* ordered K0.5Li0.5MgBi [#99]: evGW0@r²SCAN theoretical smallest direct gap 1.202 eV
* NaNbF6 [Fm-3m]: PBEsol lowest zone-center optical phonon frequency (negative if imaginary) 16.63 cm⁻¹
* Nb2CrMn [Fm-3m], -1% uniaxial strain along [001]: PBEsol cell volume per atom 14.0 Å^3/atom
* EuCa3Zn2 [#99]: r²SCAN elastic stiffness coefficient c13 15.59 GPa, elastic stiffness coefficient c33 40.31 GPa, elastic stiffness coefficient c44 18.05 GPa, largest local magnetic moment (spin contribution) 6.995 Bohr magnetons, Poisson's ratio (Hill) 0.215, longitudinal sound velocity vl (polycrystalline) 3.662 km s⁻¹
* Rb2NaInI3Cl [#6]: PET-MAD-S 1.6 (machine-learned potential) (remark: doubtful: the cell and its end members may not have kept one structure) Rb2NaInI4–Rb2NaInCl4 mixing energy (P2/m endmembers as reference) 19.47 meV per atom
* ordered Cd0.5Hg0.5S [#160]: r²SCAN density 6.089 g cm⁻³, mean nearest-neighbour (NN) spacing 2.553 Å, lattice parameter a 4.177 Å, c 40.85 Å, mean bond length between the S site and its 4 nearest neighbours 2.556 Å
* Hf3MoC2Si2 [P3m1]: PBEsol elastic stiffness coefficient c33 332.6 GPa, elastic stiffness coefficient c44 166.9 GPa, Poisson's ratio (Hill) 0.238, longitudinal sound velocity vl (polycrystalline) 5.848 km s⁻¹, polycrystalline transverse sound velocity 3.429 km s⁻¹, Debye characteristic temperature from elastic data 465.2 K
* CrSi2 (chromium disilicide) [#123]: rVV10 (remark: not the ground state) net magnetic moment μ 0.49 Bohr magnetons per atom
* ZrW2N3 [#155]: PBEsol (remark: without LO-TO splitting) top zone-centre optical mode 622 cm⁻¹
* LaZnAl [#44]: rVV10 N(E) within ~0.4 eV of EF 0.632 states/eV per atom
* zinc blende ZnO, +3% uniaxial strain along [001]: Tersoff (force field) strain energy 4.254 meV per atom, uniaxial stress (+ tensile, − compressive) 4.106 GPa
* ordered La3Zn2Al0.5Ga0.5 [#139]: OFR2 N(E) within ~0.4 eV of EF 0.925 states/eV per atom
* Pb2BO3Br [#150]: LDA theoretical electronic band gap 3.16 eV; vs experiment: band gap = 3.33 eV (UV absorption edge)
* NiAs-type titanium monoselenide [#194], +1% biaxial strain in the (11-20) plane: PBEsol cell volume per atom 16.7 Å^3/atom; vs experiment: unstrained TiSe (P63/mmc): volume = 17.06 Å³/atom (diffraction)
* MgZn2S2Te [#44]: PBEsol+D3 me* 0.16 m0
* w-boron nitride, +2.25% shear strain between [11-20] and [1-100]: PBEsol (remark: without LO-TO splitting) top zone-centre optical mode 1118 cm⁻¹; vs experiment: unstrained BN (hexagonal, AA' stacking, P63/mmc): highest zone-centre phonon = 1367 cm⁻¹ (infrared spectroscopy)